We ran HSE06 on Bi16TaNb15O64 (bismuth tantalum niobium oxide) (P1) and found that its calculated band-gap energy is 3.9 eV.
We ran HSE06 on Ga4SnS7 (Pc) and found that its calculated band-gap energy is 3.3 eV. When Ga4SnS7 (Pc) is measured, the band gap is 3.1 eV.
When Sm2(CN2)3 (C2/m) is calculated with HSE06 (remark: 4f levels left out), the calculated band-gap energy is 3.6 eV.
When Ti5Si2C3 MAX phase is calculated with PBEsol, the calculated band-gap energy is 0.0 eV.